DFT results

| formula | symmetry | case | theory | mean atomic volume [Å3/atom] | lab value |
|---|---|---|---|---|---|
| In$_{3}$Al$_{2}$P$_{3}$Sb$_{2}$ | Imm2 | +0.5% [100] uniaxial strain | r2SCAN meta-GGA | 27.0 | - |
| PtCo$_{8}$ | I4/mmm | - | r2SCAN meta-GGA | 11.4 | - |
| Ba$_{2}$Au$_{4}$Zn$_{3}$Ga | P$\bar{4}$m2 | - | SevenNet-0 (machine-learned potential) | 23.5 | - |
| FeGaAl | I4mm | - | DFT-LDA | 12.2 | - |
| Fe4PtNi | Cmmm | -1.6% biaxial strain in the (001) plane | DFT (PBEsol) | 11.8 | - |
| digallium pentatelluride (Ga$_{2}$Te$_{5}$) | Cmc2$_{1}$ | +0.8% [100] uniaxial strain | rev-vdW-DF2 | 32.1 | - |
| Hf$_{2}$ZrPd$_{4}$Ge$_{2}$Si$_{2}$ | Immm | - | r2SCAN meta-GGA | 16.3 | - |
| KInBiH | P3m1 | - | vdW-DF2 | 32.3 | - |
| NaAlSiSe$_{4}$ | I$\bar{4}$ | - | vdW-DF2 | 29.2 | - |
| BaLaTi2N5 | P4/mmm | - | SevenNet-l3i5 (machine-learned potential) | 14.4 | - |
| cesium auride (CsAu) | Pm$\bar{3}$m | under 8 GPa | rev-vdW-DF2 | 29.8 | CsAu (Pm-3m) at ambient pressure: volume = 38.71 Å³/atom (diffraction) |
| Ni2Pd8Ga | C2/m | - | DFT (PBEsol) | 13.8 | - |